DFT results

* trigonal FeAuTe2 in #164: PBEsol (remark: doubtful) lattice parameter a 4.154 Å, c-axis lattice parameter 5.475 Å, crystallographic density Dx 10.31 g/cm^3, average nearest-neighbor distance 2.659 Å, separation of the closest pair of atoms 2.633 Å
* tetragonal Ti2Zr2HfN5 in #139, (110)-oriented surface, 8.9 Å film: PBE workfunction 2.30 eV
* monoclinic SnGe2N4 in #11, (010)-oriented surface, 8.1 Å film: PBEsol electron affinity χ 5.66 eV
* C3Si in R3m, (11-20) surface, 5.7 Å film: PBE0@PBE electron affinity χ 4.02 eV
* trigonal Sn2AuPd2Ag in #164, (10-10)-oriented surface, 12.1 Å film: PBEsol (remark: doubtful: the cells may differ in a second way, such as a distortion that only some of them made, so their differences needn't come from the stated change) N(E) within ~0.2 eV of EF 0.404 states/eV per atom
* triclinic SnGe3Si8 in #1, neutral oxygen interstitial (O_i), 24-atom cell, from the pure elements: MACE-MPA-0 (machine-learned potential) defect formation enthalpy ΔHf -2.66 eV
* orthorhombic In2Ga6As6BiP in #44: PET-MAD-S 1.6 (machine-learned potential) heat of formation -0.34 eV per atom
* orthorhombic Al2Ga2CdMgO8 in #44, neutral magnesium-on-aluminum antisite (MgAl), 28-atom cell: WC net spin magnetization integrated over the cell 1 Bohr magnetons, largest atomic spin magnetic moment 0.133 Bohr magnetons
* hexagonal In2SeS in #186: PBEsol+D3(BJ)+SOC (remark: doubtful: it includes the strain energy of another functional's geometry) heat of formation -0.49 eV per atom
* rock-salt NaF in Fm-3m, (001) surface, 6.8 Å film: LDA average nearest-neighbor distance 2.245 Å, vertical distance between the film's topmost and bottommost nuclei 4.510 Å, separation of the closest pair of atoms 2.241 Å
* NbCu2 in Fd-3m, neutral Nb-on-Cu antisite, 24-atom cell, Cu-rich: PET-MAD-S 1.6 (machine-learned potential) defect formation enthalpy ΔHf -0.16 eV
* monoclinic Sr3Ge2As4 in #14, selenium at the arsenic position (SeAs) (site 2 of 4), 1 in 16: PBEsol lattice parameter a 7.587 Å, unit-cell edge length b 18.37 Å, c-axis lattice parameter 7.457 Å, ⟨dNN⟩ at the dopant site 2.605 Å, atomic volume change ΔΩ/Ω0 -0.096 %
* 15R-zinc sulfide, selenium at the sulfur position (SeS) (site 4 of 5), 1 in 20: PBE substitutional energy 0.31 eV
* monoclinic Ge3SSeTe in #8: PBE (remark: doubtful) lattice parameter a 7.455 Å
* δ-GaSe in P63mc, sheet, 2 layers: vdW-DF2 calculated band gap 1.43 eV; vs experiment: GaSe (P63mc): band gap = 3.0 eV (film, 2 layers, 77 K, scanning tunnelling spectroscopy)
* orthorhombic Al3GaPSbAs2 in #38: PBE heat of formation -0.37 eV per atom